Simulation summary

With DFT-PBE, we obtain for Ca2BiTaO6 (I4/m) (on the lattice of Pb2BiTaO6) a CBM effective mass of 0.64 m0.

Calculations on SnSiO4 (C2) with DFT-PBE (remark: doubtful) yield an angle between the a and c axes of the conventional cell of 90.66 °.

With PW91, we obtain for intermetallic PdCo3 (P4/mmm) a computed band gap E_g of 0.00 eV.

Calculations on diindium pentatelluride (In2Te5) (I4/m) with HSE06@PBE yield a computed lowest direct band-gap energy E_dir of 1.338 eV.

Calculations on InScO3 (R3m) with DFT-PBE yield a ΔH_f of -2.46 eV/atom.

With DFT-PBE, we obtain for intermetallic Ti4IrAg3 (P4/mmm) (with the lattice vectors of Ti4IrCu3) an average DOS within approximately ±0.2 eV of the Fermi level of 1.138 states/eV per atom.

With DFT-PBEsol, we obtain for zinc-blende InP (F-43m) (remark: without LO-TO splitting) a highest phonon wavenumber at q = 0 (without LO–TO splitting) of 296 cm-1. As measured, it has a highest zone-centre phonon of 306.9 cm⁻¹ (zinc blende (B3), confocal micro-Raman).

With DFT (LDA), we obtain for AlGaAsSb (R3m) a computed band gap E_g of 0.48 eV.